Calculated properties

Task: estimate the HSE result for Li$_{2}$ThBi$_{2}$ in P-3m1 (pressure: 3 GPa).
Answer: volume 26 Å3/atom

Task: estimate the GGA-PBEsol result for Hg4Zn2S3Te3 in P3m1 (at 4.5 GPa).
Answer: volume 26 Å3/atom

Q: What does SevenNet-l3i5 (machine-learned potential) give for RhAl$_{3}$ in P6$_{3}$/mmc?
A: The volume is 15 Å3/atom.

Task: estimate the r²SCAN result for Ni$_{2}$Ge (dinickel germanide) in P-62m (under biaxial strain of +2% in the (0001) plane).
Answer: volume 12 Å3/atom

Task: estimate the r²SCAN result for VCu$_{3}$ in Fm-3m.
Answer: volume 12 Å3/atom

Q: What does rVV10 give for C$_{14}$H$_{16}$Ag$_{2}$N$_{6}$O$_{8}$ in P-1 (pressure: 4 GPa)?
A: The volume is 9 Å3/atom.
Experiment gives C14H16Ag2N6O8 (P-1) at ambient pressure a volume of 9.93 Å³/atom (173 K, diffraction).

Task: estimate the HSE result for monoclinic ZnCu2GeS2Te2 in C2, monoclinic (-1.2% biaxial strain parallel to (001)).
Answer: volume 23 Å3/atom

Task: estimate the GGA-PBEsol result for Ag$_{3}$P$_{11}$ in Cm (under biaxial strain of +2% in the (100) plane).
Answer: volume 20 Å3/atom
In the lab, unstrained Ag3P11 (Cm) shows a volume of 20.31 Å³/atom (diffraction).

Q: What does GGA-PBEsol give for Ta$_{5}$Mn$_{2}$ in C2/m?
A: The volume is 16 Å3/atom.

Task: estimate the GGA-PBEsol result for LaCoNb$_{2}$O$_{7}$Br in P4/mmm (under biaxial strain of +1.5% in the (001) plane).
Answer: volume 15 Å3/atom

Task: estimate the SCAN result for purple plague (AuAl2) in Fm-3m.
Answer: volume 18 Å3/atom
Experiment gives AuAl2 (Fm-3m) a volume of 18.00 Å³/atom (diffraction).

Task: estimate the PET-MAD-S 1.6 (machine-learned potential) result for LiMoPO in Pmma (under biaxial strain of -1.2% in the (100) plane).
Answer: volume 14 Å3/atom

Q: What does PET-MAD-S 1.6 (machine-learned potential) give for TiPt$_{3}$Zn$_{2}$ in P4/mmm?
A: The volume is 15 Å3/atom.

Task: estimate the r²SCAN result for TiGe in P6$_{3}$/mmc.
Answer: volume 21 Å3/atom

Q: What does r²SCAN give for SiO$_{2}$ (silicon(IV) oxide) in P2$_{1}$/c (under biaxial strain of -2.25% in the (100) plane)?
A: The volume is 15 Å3/atom.
Experimentally, unstrained SiO2 (P3221) has a volume of 12.55 Å³/atom (diffraction).

Task: estimate the r²SCAN result for Ta$_{3}$Os in Pm-3n (-1.5% axial strain in the [110] direction).
Answer: volume 17 Å3/atom